Computed values

[DFT (LDA)] MnGa2S2O2 (C2) (remark: not the ground state): mean atomic volume = 16.2 Å³/atom
[DFT-PBEsol] HfNbMo2N4 (P3m1): mean atomic volume = 10.4 Å³/atom
[DFT-PBEsol] ScZrIn (I4mm): mean atomic volume = 22.1 Å³/atom
[r2SCAN+D3(BJ)] ordered FrBa0.5Sr0.5F3 (Fm-3m): mean atomic volume = 23.7 Å³/atom
[hybrid DFT (HSE06)] CaSn3Se4 (Cmmm): mean atomic volume = 27.3 Å³/atom
[DFT (r2SCAN)] ZnO2 (Pa-3), +2% biaxial strain in the (001) plane: mean atomic volume = 9.9 Å³/atom
[DFT-PBEsol] ordered Sr0.5Ca0.5TiO3 (Pmc21): mean atomic volume = 11.4 Å³/atom
[HSEsol] half-Heusler LuPdBi (F-43m): mean atomic volume = 23.4 Å³/atom
[rVV10] Ti3Se2S4 (C2/m), at 2 GPa: mean atomic volume = 19.7 Å³/atom
[DFT (r2SCAN)] Na3LiH4S4 (P1): mean atomic volume = 20.3 Å³/atom
[hybrid DFT (HSE06)] TiRhAs (F-43m): mean atomic volume = 16.5 Å³/atom [measured: TiRhAs (Pnma): volume = 14.88 Å³/atom (diffraction)]
[PBEsol+U] zinc metaborate (C2/c): mean atomic volume = 7.6 Å³/atom
[DFT-PBEsol] MgY2Ir2 (Immm), at 1.5 GPa: mean atomic volume = 20.1 Å³/atom
[hybrid DFT (HSE06)] RuZn2Al6 (P-62m): mean atomic volume = 15.4 Å³/atom
[DFT-PBEsol] Mo2Si (P-31m): mean atomic volume = 17.3 Å³/atom
[DFT (LDA)] Sr5MgO6 (C2/m), +3% biaxial strain in the (100) plane: mean atomic volume = 15.8 Å³/atom